We ran G0W0 with spin-orbit coupling on Ag2BeSnS4 in I-4 and found that its theoretical Eg is 2.14 eV.
When orthorhombic CaMnO3 is calculated with Boltzmann equation in the hybrid HSE06, the wave-like tunneling fraction of κL at 300 K from the Boltzmann transport equation with HSE06 is 8.60 % and the mean ratio of phonon linewidth to phonon frequency at 300 K from the Boltzmann equation with HSE06 force constants is 1.72 %.
When ordered Cd0.2Zn0.8S in R3m is calculated with r²SCAN's bands fitted to HSE06's (with spin-orbit coupling), the Eg used (HSE06+SOC, < 0 for band overlap) is 2.73 eV.
When ScGa2S4 in R-3m is calculated with isotropic Eliashberg theory in r²SCAN, the r2SCAN superconducting transition temperature from isotropic Eliashberg theory is 2.1 K.
When AlB2-type YB2 is calculated with r2SCAN, the difference in reflectivity between polarization directions at a wavelength of 633 nm is 8 points.
We ran GIPAW in r²SCAN-L, on the structure from r²SCAN on Sr2P2S6 in P2_1/c and found that its δ(³¹P) is 124 ppm and its maximum ³¹P shielding span is 33 ppm.
In the lab, YGa (Cmcm) shows a volume of 23.79 Å³/atom (diffraction). When YGa in Cmcm is calculated with r2SCAN, the atomic volume is 23.9 Å³/atom.
We ran linear response in PBEsol on Ca2Pd4As3 in I-4m2 and found that its dimensionless e-ph coupling constant is 0.72.
When PbUO4 in Pbcm is calculated with r2SCAN, the theoretical density is 9.20 g cm⁻³, the signed distance to the hull of all other phases (positive above) is -54 meV per atom and the cohesive energy (E_coh) is 5.95 eV atom⁻¹.
We ran MPB, on r²SCAN with the gap of HSE06 on SrGe(BO3)2 in R-3 and found that its shortest wavelength with anomalous dispersion in a waveguide is 569 nm.
When Mn5Ni8Sn3 in Pm-3m is calculated with r2SCAN, the net magnetic moment μ is 1.44 μ_B/atom.
When Tb4IrAg in F-43m is calculated with r²SCAN, with independent particles, the Im(ñ) of the film at 193 nm is 1.69, the index of refraction of the film at 193 nm is 1.27 and the thickness giving an optical density (OD) of 3 at a wavelength of 193 nm is 65 nm.